{"compound": "ScZnInO4(11-20) surface", "space_group": "R3m", "system": "5.2 Å thick", "method": "DFT-PBE", "calculated smallest direct gap [eV]": 1.686}
{"compound": "ilmenite CdTiO3(10-11) surface", "system": "4.3 Å thick", "method": "revPBE", "calculated smallest direct gap [eV]": 2.729, "observed": "CdTiO3 (R-3): band gap = 3.98 eV (film, 125.07 nm, UV-Vis transmission)"}
{"compound": "MoReS2Te2(1 1 0) surface", "space_group": "Imm2", "system": "10.2 Å thick", "method": "DFT-PBE", "calculated smallest direct gap [eV]": 0.333}
{"compound": "Sr2MgH6", "space_group": "P-3m1", "system": "(10-10) surface, 4.7 Å film", "method": "PBE0@PBE", "calculated smallest direct gap [eV]": 2.687}
{"compound": "wurtzite CuCl", "space_group": "P63mc", "method": "DFT-r2SCAN", "calculated smallest direct gap [eV]": 0.995, "observed": "CuCl (F-43m): band gap = 3.39 eV (2 K)"}
{"compound": "Li2NbBiO6", "space_group": "R-3", "system": "(11-20) surface, 7.8 Å film", "method": "DFT (LDA)", "calculated smallest direct gap [eV]": 0.900}
{"compound": "MgSn2O3", "space_group": "C2/m", "system": "two-dimensional crystal, layer number N = 1", "method": "PBE+D3(BJ)", "calculated smallest direct gap [eV]": 2.419}
{"compound": "SnSiO4", "space_group": "Pmn21", "system": "(100) surface, 8.9 Å film", "method": "HSE06@PBE", "calculated smallest direct gap [eV]": 2.232}